First-principles data

Task: estimate the PBEsol result for CGSe (P3m1).
Answer: volume 22.5 Å³ per atom
Measurements on CuGaSe2 (I-42d) find a volume of 21.76 Å³/atom (293 K, diffraction).

Q: What does PBEsol give for Cs2IBr (Fm-3m) (+0.8% biaxial strain in the (001) plane)?
A: The energy relative to the unstrained cell is 0.450 meV/atom and the mean in-plane stress, positive in tension is 0.236 GPa.

Task: estimate the PW91 result for GeHf3O8 (Pmmm).
Answer: formation energy -3.02 eV per atom

Task: estimate the LDA result for GeSnO4 (Cmmm).
Answer: lowest optical phonon at the zone centre (negative if imaginary) 116.2 cm⁻¹

Q: What does LDA give for Ni4Hg3Sn3 (P2/m) (+1.5% biaxial strain in the (001) plane)?
A: The volume is 17.1 Å³ per atom.

Task: estimate the PBEsol result for Sr2HfTiO6 (Amm2) (-3% uniaxial strain along [010]).
Answer: volume 12.8 Å³ per atom

Q: What does GFN1-xTB (tight binding) give for NbW3S8 (Pmm2) (+3.6% biaxial strain in the (010) plane)?
A: The density of states within about 0.4 eV of the Fermi level is 0.329 states/eV per atom, the energy relative to the unstrained cell is 27.08 meV/atom and the mean in-plane stress, positive in tension is 6.527 GPa.

Task: estimate the PBEsol result for MgCdS2 (R3m).
Answer: volume 23.6 Å³ per atom